formula, symmetry, experimental value, functional, result
Ba₃H₃P, Pm3̄m, -, r2SCAN+rVV10, magnetization M 0.00 Bohr magnetons per atom
MgO₆Ti₂Zn, R3̄, -, DFT-r2SCAN, ΔHf -2.95 eV per atom
NaCl-type erbium antimonide, -, volume = 28.46 Å³/atom (diffraction), r2SCAN+rVV10, average volume per atom 28.5 Å³/atom
Ba₂BiLuO₆, Fm3̄m, -, r2SCAN+rVV10, calculated bandgap energy 2.38 eV